Calculated properties

## CsAuSnSe3 (C2/m)
r2SCAN+rVV10 results
E_form: -0.69 eV/atom

## tetrafluorosilane (I-43m)
HSE06+D3 results
computed band gap: 10.31 eV

## Mg2Ge2As3P (C2)
DFT-r2SCAN results
mass per unit volume: 3.90 g cm⁻³
signed distance to the hull of all other phases (positive above): 12 meV/atom
E_coh: 3.26 eV/atom

## In36OsTe18Se17 (P3m1)
r2SCAN+rVV10 results
volume per atom: 31.5 Å3/atom

## Mg2HgCdSe4 (P-4m2)
DFT-HSE06 results
computed band gap: 1.23 eV

## calcium pyrotantalate (Fd-3m), Na in an interstitial position (Na_i)
r2SCAN, against HSE06's band edges results
donor ionization energy ΔED from the conduction band edge: 0.35 eV
deepest defect level measured from the nearest band edge: 0.35 eV

## CaBi2Ta2O9 (Cmc21)
r2SCAN+rVV10 results
mass per unit volume: 8.73 g cm⁻³
signed distance to the hull of all other phases (positive above): -31 meV/atom
E_coh: 6.21 eV/atom

## Al5C3N (P63mc)
r2SCAN+rVV10 results
modulus of rigidity: 124 GPa
E-modulus: 301 GPa

## silicon monotelluride(0 1 0) slab (Cmc21)
r2SCAN+rVV10 results
EA (semi-local DFT): 4.07 eV
IE (semilocal DFT): 4.71 eV

## Mg5Al2 (Ibam)
DFT-r2SCAN results
modulus of rigidity: 25 GPa
E-modulus: 64 GPa

## La2SI2 (R-3m)
r2SCAN+rVV10 results
mass per unit volume: 5.50 g cm⁻³
signed distance to the hull of all other phases (positive above): -39 meV/atom
E_coh: 4.91 eV/atom
electronic DOS g(EF): 0.28 per eV per atom

## KCu2S3 (P21/c), neutral missing Cu atom (v_Cu), copper-rich environment
DFT-r2SCAN results
E_form: 0.65 eV

## kesterite Ag2ZnGeS4 (I-4)
DFT-HSE06 results
computed minimum direct band gap: 2.17 eV
computed band gap including spin-orbit coupling: 2.16 eV
mass per unit volume: 4.59 g cm⁻³
signed distance to the hull of all other phases (positive above): -19 meV/atom
measured: Ag2ZnGeS4 (phase not stated): band gap 2.5 eV (powder); Ag2ZnGeS4 (tetragonal): density 4.6799 g/cm³ (calculated from X-ray lattice parameters); Ag2ZnGeS4 (tetragonal, I-42m): band gap 2.5 eV

## Pd8SiSe15O40 (P1)
HSE06+D3 results
E_form: -0.70 eV/atom

## orthorhombic antimony(III) selenide (Pnma)
DFT-r2SCAN results
volume per atom: 29.3 Å3/atom
measured: volume 27.09 Å³/atom (diffraction)

## MnV15Si8O56 (R3)
DFT-r2SCAN results
remark: the magnetic order is undecided
net magnetization: 0.03 μ_B/atom